First-principles data

ScTiPbN (P3̄m1, trigonal)
functional: GGA-PBEsol
heat of formation: -1.19 eV per atom

Ag₃AuSb₄Te₄ (P1̄, triclinic), P1̄-ordered, unlike-pair fraction 50%
functional: GGA-PBEsol
cell volume per atom: 26.5 Å³/atom

CF₄ (C2/c, monoclinic)
functional: r2SCAN+rVV10+SOC
cell volume per atom: 11.9 Å³/atom
lab value: volume 13.28 Å³/atom (diffraction)

Au₂CoSn (Fm3̄m, cubic)
functional: HSE
remark: not the ground state; doubtful: it includes the strain energy of another functional's geometry
total energy with respect to the P4/mmm structure: -53.86 meV atom⁻¹

AlBi₂Se₄ (R3̄m, rhombohedral), at the lattice parameters of InBi₂Se₄
functional: DFT-LDA
N(E) within ~0.2 eV of EF: 0.534 states/eV per atom

La₂CoNiC (P4/mmm, tetragonal)
functional: MACE-MPA-0 (machine-learned potential)
softest optical mode frequency at q = 0 (negative if unstable): -44.09 cm-1

Mg2Cd3SSe4 (Imm2)
functional: DD-r2SCANH
calculated E_gap: 2.82 eV

Ca₂LiZn₃Al₄ (P4̄m2, tetragonal)
functional: r2SCAN+rVV10
cell volume per atom: 19.4 Å³/atom

Ti3MoRu3Co (P4mm), +2% biaxial strain in the (100) plane
functional: HSEsol
N(E) within ~0.2 eV of EF: 0.282 states/eV per atom
spin polarization near the Fermi level: 12.18 %
largest local spin magnetic moment μ_spin: 1.983 Bohr magnetons

CdGaBiTe (R3m, rhombohedral)
functional: GGA-PBEsol
cell volume per atom: 32.9 Å³/atom

CO₂ (Pnma, orthorhombic)
functional: r2SCAN+D3(BJ)
remark: doubtful: two programs disagree under rVV10
cell volume per atom: 14.0 Å³/atom
lab value: CO2 (Pa-3): volume 14.82 Å³/atom (150 K, diffraction)

Si₃GeO₈ (I4̄2m, tetragonal)
functional: r2SCAN+D3(BJ)
calculated minimum vertical band gap: 4.956 eV